Computed values

formula & space group & case & method & remark & result & experimental value \\
\hline
Na4SnS4 & P-421c & +2% uniaxial strain along [110] & PBEsol+D3(BJ) & - & computed smallest direct gap 1.970 eV & - \\
tetragonal CuPbO$_2$ & P4mm & external pressure of 3 GPa & PBE+U & - & volume 14 Å³ per atom & - \\
tetragonal SrPbTi$_2$O$_6$ & P4/mmm & - & r2SCAN & - & energy of formation -3.0 eV per atom & - \\
trigonal NbMoSe$_2$S$_2$ & P3m1 & -1.5% [1$\bar{1}$00] uniaxial strain, lateral dimensions fixed & rev-vdW-DF2 & - & density of states within about 0.2 eV of the Fermi level 0.471 states/eV per atom & - \\
rock salt scandium nitride & Fm$\bar{3}$m & +2% (111) biaxial strain & PBEsol & without LO-TO splitting & top optical phonon 281 cm⁻¹ & ScN (Fm-3m): highest zone-centre phonon = 340.7 cm⁻¹ (film, spectroscopic ellipsometry) \\
wurtzite manganese(II) oxide & P6$_3$mc & spin-unpolarized & AM05 & doubtful: it includes the strain energy of another functional's geometry & energy relative to the ferromagnetic start 21.80 meV per Mn atom & - \\
rhombohedral CuZrH$_6$ & R$\bar{3}$m & - & BLYP & doubtful: it includes the strain energy of another functional's geometry & energy of formation 0.2 eV per atom & - \\
orthorhombic B$_3$P$_2$N & Cmc2$_1$ & - & HSE06@PBE & - & computed smallest direct gap 2.695 eV & - \\
tetragonal Sr$_2$TiSnO$_6$ & I4/m & -0.75% [001] uniaxial strain & rigid-ion Morse (force field) & doubtful & volume 13 Å³ per atom & - \\
trigonal TiNb$_2$MoN$_4$ & P$\bar{3}$m1 & -0.5% (0001) biaxial strain & PET-OMat-S (machine-learned potential) & - & volume 10 Å³ per atom & - \\
cubic Fe$_3$Sn & Fm$\bar{3}$m & - & MS2 & - & density of states within about 0.2 eV of the Fermi level 0.853 states/eV per atom; mean Fermi velocity 3.311 10⁵ m/s; spin polarisation near the Fermi level -48.57 %; largest spin moment on one atom 2.558 μB & Fe3Sn (P63/mmc): ordered moment = 2.2 μB (for Fe, saturation magnetisation) \\
rhombohedral Nb$_4$AlN$_5$ & R$\bar{3}$m & - & LDA & - & energy of formation -1.4 eV per atom & - \\
K2PbSnO3 & C2 & -1% biaxial strain in the (001) plane & PBEsol & - & volume 21 Å³ per atom & - \\
hexagonal Zr$_3$Cu$_4$Ge$_2$ & P$\bar{6}$2m & - & PBEsol & - & energy of formation -0.5 eV per atom & - \\
rhombohedral silver chromium diselenide & R3m & +1% equibiaxial strain in (0001), other strain components zero & PBE & - & largest spin moment on one atom 2.861 μB; energy relative to the unstrained cell 1.707 meV/atom; mean in-plane stress, positive in tension 1.246 GPa & AgCrSe2 (R3m): ordered moment = 2.53 μB (for Cr, at 1.5 K, by neutron diffraction, on a powder) \\
NbMoS3Se & P3m1 & - & GFN1-xTB (tight binding) & - & density of states within about 0.2 eV of the Fermi level 0.784 states/eV per atom & - \\
MgCuP & P-62m & - & r2SCAN & - & computed band gap 0.0 eV & - \\
CdBr2 & - & sheet, on the lattice of CdCl2 & PBEsol & - & computed band gap 3.3 eV & - \\
3C-silicon carbide & F$\bar{4}$3m & +3% (111) biaxial strain & PET-OMAD-S (machine-learned potential) & - & volume 11 Å³ per atom & unstrained SiC (F-43m): volume = 10.35 Å³/atom (diffraction) \\
tetragonal LiAuSb & P4$_2$/mmc & - & LDA & - & density 8.584 g/cm³; mean distance to the nearest neighbour 2.738 Å & - \\
Ga3SbTe6 & R3m & - & r2SCAN+D3(BJ) & - & volume 28 Å³ per atom & - \\
In5Ga3Se6S2 & P3m1 & - & LDA & - & hole mass (harmonic mean over directions) 0.120 m_e & - \\
K4Na2Ni2O5 & P42/mnm & - & r2SCAN & - & largest spin moment on one atom 1.390 μB & - \\
rhombohedral scandium aluminate & R3c & -0.8% (0001) biaxial strain & PBEsol & - & energy relative to the unstrained cell 1.987 meV/atom; mean in-plane stress, positive in tension -3.942 GPa & - \\
monoclinic CoNi$_3$Si$_4$ & Pm & +4.5% (010) biaxial strain & PBE & - & density of states within about 0.2 eV of the Fermi level 0.373 states/eV per atom; energy relative to the unstrained cell 17.59 meV/atom; mean in-plane stress, positive in tension 5.439 GPa & - \\
orthorhombic Ti$_2$TaHfSi$_4$ & Pmmm & +2% (001) biaxial strain & LDA & - & density of states within about 0.2 eV of the Fermi level 0.575 states/eV per atom & - \\
orthorhombic Ta$_3$Al$_5$ & Pmmm & +2.4% (010) biaxial strain & r2SCAN & - & lattice constant a 3.943 Å; lattice constant b 3.964 Å; lattice constant c 8.440 Å; density 8.531 g/cm³; mean distance to the nearest neighbour 2.791 Å; shortest distance from Al to its first shell of neighbours 2.780 Å & - \\
KMgScN2 & P-4m2 & at 3 GPa & PBE & - & volume 18 Å³ per atom & - \\
trigonal Sn$_3$SeTe$_2$ & P$\bar{3}$m1 & external pressure of 4 GPa & r2SCAN & - & volume 28 Å³ per atom & - \\
tetragonal Ga$_2$AlP$_3$ & I$\bar{4}$m2 & +1.5% (001) biaxial strain & GFN1-xTB (tight binding) & - & energy relative to the unstrained cell 3.102 meV/atom; mean in-plane stress, positive in tension 1.496 GPa & - \\
hexagonal NbMoSe$_2$Te$_2$ & P$\bar{6}$m2 & external pressure of 3 GPa & LDA & - & volume 21 Å³ per atom & - \\
trigonal VMo$_2$S$_3$Se$_3$ & P3m1 & - & LDA & - & net moment 0.0 μB per atom & - \\